First-principles data

Calculations on Sn2Si2CGe3 (space group #38) with PBEsol yield a lowest optical phonon frequency at Γ (imaginary shown as negative) of 41.34 cm-1.

With HSE06, we obtain for NbNi2Zn (space group #123) a density of electronic states g(E) within roughly 0.2 eV on either side of the Fermi level of 0.381 states/eV per atom and an average Fermi velocity of 5.609 10⁵ m/s.

With LDA, we obtain for MoPt2 (space group Immm) a density of electronic states g(E) within roughly 0.2 eV on either side of the Fermi level of 0.636 states/eV per atom and an average Fermi velocity of 5.148 10⁵ m/s.

With r²SCAN+D3(BJ), we obtain for AsCl2Br (space group #1) (at 2 gigapascals) a mean atomic volume of 27 Å³ per atom.

With PET-MAD-S 1.6+D3(BJ) (machine-learned potential), we obtain for MgZnO2 (space group #141) (-2.25% (001) biaxial strain) an energy difference ΔE with respect to the unstrained lattice of 9.459 meV atom⁻¹ and a ⟨σ∥⟩ (tension positive) of -7.524 GPa.

With optB88-vdW, we obtain for SiCN2 (space group #31) (+3% (001) biaxial strain) an energy difference ΔE with respect to the unstrained lattice of 21.88 meV atom⁻¹ and a ⟨σ∥⟩ (tension positive) of 11.31 GPa.

With PBEsol, we obtain for Y3PtAg2 (space group #123) a mean atomic volume of 22 Å³ per atom.

With r²SCAN+SOC, we obtain for SrMg2PtSn (space group #42) a mean atomic volume of 25 Å³ per atom.

Calculations on GaAl3As4 (space group #215) with r2SCAN (remark: without LO-TO splitting) yield a maximum zone-center phonon frequency (no LO-TO splitting) of 381 cm-1.

Calculations on KCuCl2 (space group R-3m) (+2% biaxial strain in the (0001) plane) with SevenNet-l3i5 (machine-learned potential) yield a mean atomic volume of 39 Å³ per atom.

With HSE06, we obtain for Mo3Cu (space group P2/m) a lowest optical phonon frequency at Γ (imaginary shown as negative) of 81.59 cm-1.

With r2SCAN, we obtain for trinickel silicide (space group #221) (shear strain of +2.25% between the [110] and [001] directions) a lowest optical phonon frequency at Γ (imaginary shown as negative) of 206.6 cm-1.

Calculations on Mg2SSe (space group #166) (+1% (0001) biaxial strain) with PET-OMAD-S+D3(BJ) (machine-learned potential) yield a mean atomic volume of 18 Å³ per atom.

Calculations on h-boron nitride (space group #194) with rVV10 (remark: without LO-TO splitting) yield a maximum zone-center phonon frequency (no LO-TO splitting) of 1325 cm-1. As measured, it has a highest zone-centre phonon of 1370 cm⁻¹ (hexagonal, Lorentz oscillator parameters from literature infrared data).

Calculations on Pd6Cu2AuZn3 (space group #65) with MACE-MPA-0 (machine-learned potential) yield a GH of 41.95 GPa, a Hill Young's modulus EH of 114.5 GPa, a maximum zone-centre vibrational frequency of the computational cell of 197.4 cm-1, a mixing enthalpy with respect to P4/mmm Pd2AuZn and P4/mmm Pd2CuZn of 16.29 meV atom⁻¹, a Poisson's ratio (Voigt–Reuss–Hill average) of 0.364 and a longitudinal sound velocity vl (polycrystalline) of 4.240 km s⁻¹.

With MACE-MPA-0 (machine-learned potential), we obtain for MgRh3In2 (space group P-3m1) a bulk modulus of 133 GPa.

Calculations on Pt2AgSn (space group #225) with r2SCAN yield a formation enthalpy of -0.2 eV per atom.

Calculations on CdZn3O4 (space group #166) with HLE16 (remark: doubtful) yield a mh* (harmonic average over directions) of 1.268 m_e.

With HSE06, we obtain for Al2SSe2 (space group #8) a theoretical VBM–CBM gap of 2.3 eV.

Calculations on Ba2Sn3O8 (space group #12) (+0.75% (001) biaxial strain) with r2SCAN yield an energy difference ΔE with respect to the unstrained lattice of 0.740 meV atom⁻¹ and a ⟨σ∥⟩ (tension positive) of 0.968 GPa.

With HSE06, we obtain for Li2Mg2AlGaO6 (space group #5) a formation enthalpy of -2.5 eV per atom.

Calculations on HfAuCu4 (space group #216) (+2% (001) biaxial strain) with r2SCAN yield a mean atomic volume of 14 Å³ per atom.

Calculations on Y3InS (space group Pm-3m) with PBEsol yield a direction-averaged Drude plasma frequency of 3.175 eV, a (ρλ)_avg over directions of 23.58 10⁻¹⁶ Ω m², a Poisson's ratio (Voigt–Reuss–Hill average) of 0.258, a longitudinal sound velocity vl (polycrystalline) of 4.952 km s⁻¹, a vt (polycrystal) of 2.829 km s⁻¹ and a Debye temperature from elastic constants of 313.9 K.

Calculations on SrSc2HfO6 (space group #148) with G0W0+BSE yield a ground-state direct-exciton binding energy of 0.959 eV, an energy of the lowest optically active exciton of 5.441 eV and a n(589 nm) with excitonic effects of 1.977.